| compound | symmetry | case | experiment | functional | remark | result |
|---|---|---|---|---|---|---|
| Al2AsSb | P4/mmm | at 1 GPa | - | DFT (PBEsol) | without LO-TO splitting | highest phonon wavenumber at q = 0 (without LO–TO splitting) 284 1/cm |
| 8H-zinc sulphide | P6_3mc | ε_biax = +2.4% in the (0001) plane | unstrained ZnS (8-layer polytype, P63mc): volume 19.71 Å³/atom (diffraction) | DFT (PBEsol) | - | cell volume per atom 19.9 Å³ per atom |
| Ti3Co3Ge2Si | P-6 | - | - | MACE-MPA-0 (machine-learned potential) | - | c44 106.7 GPa; Voigt-Reuss-Hill Poisson ratio ν_VRH 0.324; polycrystalline longitudinal sound velocity 6.412 km/s; v_t (polycrystal) 3.270 km/s; elastic-constant Debye temperature T_D 457.6 K |
| wurtzite GaN | P63mc | on the lattice of AlN | unstrained GaN (P63mc): band gap 3.3 eV (298 K) | PBEsol0 | - | calculated electronic band gap 4.43 eV |
| PtNi3Ge4 | Cmmm | at 4 GPa | - | DFT (PBE) | - | average DOS within approximately ±0.2 eV of the Fermi level 0.469 states/eV per atom |
| MgCu2O4 | I41/a | at 6 GPa | - | DFT (PBE) | - | volume change -4.141 % |
| TiInN2 | P4/mmm | using the HfTiN2 cell parameters | - | DFT-LDA | - | DOS at E_F 0.369 states/eV per atom; Fermi-surface average of v_F 4.817 10⁵ m/s; G_H 135.9 GPa; E_Hill 355.1 GPa; c11 485.9 GPa; c12 200.3 GPa |
| Co2PbSb | Amm2 | - | - | DFT (PBE) | - | enthalpy of formation 0.23 eV/atom |
| stannite copper manganese tin selenide | I-42m | - | - | DFT (PBEsol) | - | cell volume per atom 22.9 Å³ per atom |
| Li2ZnOSe | P4/mmm | - | - | DFT (PBE) | doubtful: the gap is so narrow that the bands may be inverted | CBM effective mass 0.18 m_e |
| CrW2CN2 | Amm2 | -1% axial strain in the [100] direction | - | DFT (PBEsol) | - | average DOS within approximately ±0.2 eV of the Fermi level 0.464 states/eV per atom; E(ε) − E(0) 2.751 meV/atom; uniaxial stress σ (positive in tension) -9.014 GPa |
| Sr4ScNbSe8 | C2/m | - | - | DFT (PBE) | - | minimum distance from Nb to its nearest neighbors 2.552 Å; longest Nb–X distance (X = first-shell neighbor) 2.586 Å |
| YSc2N3 | P4/mmm | ε_biax = -1.5% in the (100) plane | - | DFT-LDA | - | E(ε) − E(0) 8.377 meV/atom; mean in-plane stress (negative in compression) -7.328 GPa |
| Tl3Cu5O4 | C2 | - | - | hybrid DFT (HSE06) | - | calculated electronic band gap 1.50 eV |
| cubic strontium stannate | Pm-3m | at 4 GPa | SrSnO3 (perovskite, Pnma) at ambient pressure: optical gap 4.06 eV | r²SCAN+SOC | - | calculated electronic band gap 2.40 eV |
| LiCoMn2O6 | C2/m | - | - | PBE+U | - | cell volume per atom 10.4 Å³ per atom |
| rutile germania | - | +1.5% axial strain in the [110] direction | - | DFT (PBE) | - | E(ε) − E(0) 2.139 meV/atom; uniaxial stress σ (positive in tension) 5.086 GPa |
| Ga2Al2SbPAs2 | Aem2 | -4.5% biaxial strain in the (010) plane, other dimensions held | - | DFT-LDA | - | calculated electronic band gap 0.38 eV |
| MgSiO3 | R3c | - | - | DFT (PBEsol) | - | CBM effective mass 0.42 m_e |
| PtIn2 | Fm-3m | - | - | DFT (PBEsol) | - | enthalpy of formation -0.44 eV/atom |
| altaite (lead telluride) | - | - | band gap 0.3 eV (approximate) | optB88-vdW | - | calculated electronic band gap 0.88 eV |
| HgSiSb2 | R3m | at 3 GPa | - | DFT (PBE) | - | cell length a 4.411 Å; cell length c 21.57 Å; volumetric mass density 6.471 g/cm3; average nearest-neighbor distance 2.625 Å; minimum distance from Sb to its nearest neighbors 2.539 Å; longest Sb–X distance (X = first-shell neighbor) 2.794 Å |
| Ni3AgAl4 | Cmmm | -1.5% biaxial strain in the (001) plane | - | CHGNet 0.3.0 (machine-learned potential) | - | cell volume per atom 13.0 Å³ per atom |
| KNaNiF4 | I4mm | - | - | DFT (PBEsol) | - | calculated electronic band gap 0.49 eV |
| BaSrFeBiO6 | F-43m | - | - | LAK | not the ground state | maximum atom-resolved spin moment 3.197 μ_B |
| ZrHf3Si4 | Pmm2 | - | - | DFT (PBEsol) | - | cell volume per atom 17.1 Å³ per atom |
| Ag6MnO4 | P4_2/nmc | - | - | PBE+U | - | maximum atom-resolved spin moment 4.500 μ_B |
| ordered Ga0.5Al0.5N | Pmn2_1 | ε_biax = -0.8% in the (001) plane | - | DFT-LDA | - | direction-averaged hole mass m_h (harmonic mean) 0.607 m_e |
| wurtzite CdSe | P63mc | -0.5% uniaxial strain along [0001] | - | DFT-LDA | - | E(ε) − E(0) 0.161 meV/atom; uniaxial stress σ (positive in tension) -0.331 GPa |
| MnCo3 | P4/mmm | - | - | MEAM (force field) | - | G_H 71.21 GPa; E_Hill 189.3 GPa; highest Γ-point phonon frequency of the simulation cell 241.9 1/cm; Voigt-Reuss-Hill Poisson ratio ν_VRH 0.330; polycrystalline longitudinal sound velocity 5.719 km/s; v_t (polycrystal) 2.884 km/s |
| V12AlSn3 | Pmmm | - | - | PET-OMat-S (machine-learned potential) | - | cell volume per atom 15.0 Å³ per atom |
| WRu2Co3 | P3m1 | - | - | DFT (PBE) | doubtful: it includes the strain energy of another functional's geometry | enthalpy of formation 0.22 eV/atom |